DFT results

crystal	symmetry	method	volume [Å³ per atom]	experimental value
CaNbN2	#166	r2SCAN meta-GGA	12.1	-
Sn(SCN)2	#2	r²SCAN+rVV10	19.5	volume = 19.85 Å³/atom (diffraction)
Ge3Sb2O9	#176	HSE06 hybrid DFT	15.8	volume = 14.83 Å³/atom (diffraction)
BaCrReO6	P312	r2SCAN meta-GGA	14.6	-
Zn2SnSiN4	#7	r2SCAN meta-GGA	11.8	-
MgZnSi2P4	#82	r2SCAN meta-GGA	19.9	-
Ti2CuSi2	#127	r2SCAN meta-GGA	14.2	-
Mn6Fe7	#160	r2SCAN meta-GGA	12.8	-
CaSiAsP	#24	r2SCAN meta-GGA	22.9	-
YPdCu	#63	r2SCAN meta-GGA	18.6	-
chalcopyrite CuGaTe2	-	DFT (PBEsol)	26.8	-
Bi8Rh8O27	#115	r2SCAN meta-GGA	12.4	-
MgNb2O6	#14	r2SCAN meta-GGA	11.4	MgNb2O6 (Pbcn): volume = 11.31 Å³/atom (diffraction)
Cu3Ta7O19	#176	r2SCAN meta-GGA	11.7	-
ZrTiC	#12	r2SCAN meta-GGA	15.2	-
Ag16Hg8Sn7WSe8S24	#8	r²SCAN+rVV10	24.9	-